crystal	symmetry	method	formation energy per atom [eV atom⁻¹]	lab value
β-Ge3N4	-	HSE06 hybrid DFT	-0.09	Ge3N4 (phase not stated): formation enthalpy -61.9 kJ/mol (298 K)
monticellite (MgCaSiO4)	-	vdW-DF-cx	-3.08	formation enthalpy -2251 kJ/mol, or -3.3329 eV/atom (monticellite, 298 K)
spinel Cr2CdSe4	-	DFT (PBE)	-0.56	-
Sn2ZnSr2OS6	P-421m	B3LYP	-1.39	-
V2C	Pbcn	optB88-vdW	-0.52	V2C (phase not stated): formation enthalpy -35.4 kcal/mol, or -0.512 eV/atom (298 K)
B2 HfCo	Pm-3m	HSE06 hybrid DFT	-0.50	formation enthalpy -85.7 kJ/mol (by direct synthesis calorimetry)
tetragonal LaOCl	P4/nmm	revPBE	-3.03	formation enthalpy -1005 kJ/mol (powder, 298 K, LaCl3 hydrolysis equilibrium with La solution calorimetry)
ThSi	Pnma	r2SCAN0	-0.85	formation enthalpy -126 kJ/mol, or -0.653 eV/atom (298 K)
CuCdSe2O6	P21/c	DFT (PBEsol)	-0.88	-
zircon VDyO4	-	DFT-LDA	-3.35	-
wulfenite (MoPbO4)	I41/a	DFT (PBE)	-1.84	formation enthalpy -1053.1 kJ/mol (tetragonal, 298 K)
double perovskite WMgBa2O6	Fm-3m	r2SCAN meta-GGA	-3.02	-
cotunnite-type ThS2	-	vdW-DF3-opt2	-2.14	formation enthalpy -626.3 kJ/mol (298 K)
perovskite MnTbO3	-	HSE06 hybrid DFT	-2.85	-
KBO2	R-3c	MACE-MPA-0 (a learned potential that was trained on PBE), at its own relaxed structure and not DFT's	-2.27	formation enthalpy -981.6 kJ/mol, or -2.543 eV/atom (298.15 K)
spinel In2CdO4	Fd-3m	revPBE+D3	-1.43	-